Computed values

| crystal | symmetry | system | method | remark | result | observed |
|---|---|---|---|---|---|---|
| LaYGa2O6 | P4/mmm | - | GGA-PBEsol | doubtful | hole mass (harmonic mean over directions) 0.892 m_e | - |
| Li2NbTaO6 | No. 148 | R-3-ordered, unlike-pair fraction 100% | GGA-PBE | - | hole mass (harmonic mean over directions) 1.820 m_e; energy relative to the R3 order 0.552 meV/atom | - |
| Ge3TiO8 | C2/m | - | r2SCAN meta-GGA | - | hole mass (harmonic mean over directions) 1.448 m_e | - |
| InGaP2 | No. 160 | - | r2SCAN+D4 | - | hole mass (harmonic mean over directions) 0.202 m_e | - |
| LaSb5O12 | No. 166 | - | r2SCAN meta-GGA | doubtful | hole mass (harmonic mean over directions) 1.536 m_e | - |
| InGaScAlO6 | Cm | +1.5% biaxial strain in the (001) plane, other dimensions held | GGA-PBEsol | doubtful | hole mass (harmonic mean over directions) 3.284 m_e | - |
| ramsdellite MnO2 | - | - | GGA-PBE | - | hole mass (harmonic mean over directions) 1.767 m_e; largest spin moment on one atom 2.596 μB | MnO2 (rutile, P42/mnm): ordered moment = 2.34 μB (for Mn, neutron scattering) |
| WMoSe4 | No. 187 | - | GGA-PBE | - | hole mass (harmonic mean over directions) 0.879 m_e | - |
| Zr3S5Se | P3m1 | - | DFT-LDA | doubtful: the gap is so narrow that the bands may be inverted | hole mass (harmonic mean over directions) 0.286 m_e | - |
| PbMgSSe | Pmm2 | - | GGA-PBEsol | doubtful | hole mass (harmonic mean over directions) 0.501 m_e | - |
| Sr2MgSn2O7 | P-421m | - | PBE+D3(BJ) | doubtful | hole mass (harmonic mean over directions) 4.881 m_e | - |
| InAl2P2As | No. 156 | under +1.12% shear between [1-100] and [11-20] | GGA-PBE | - | hole mass (harmonic mean over directions) 0.221 m_e; energy relative to the unstrained cell 0.378 meV/atom; shear stress 0.460 GPa | - |